How well do first-principles methods describe YFe6Ge6 (Cmcm)?

Debye temperature. Calculations give 443 K with r²SCAN. Experiment gives 486 K (calorimetric, T³ term of the heat capacity).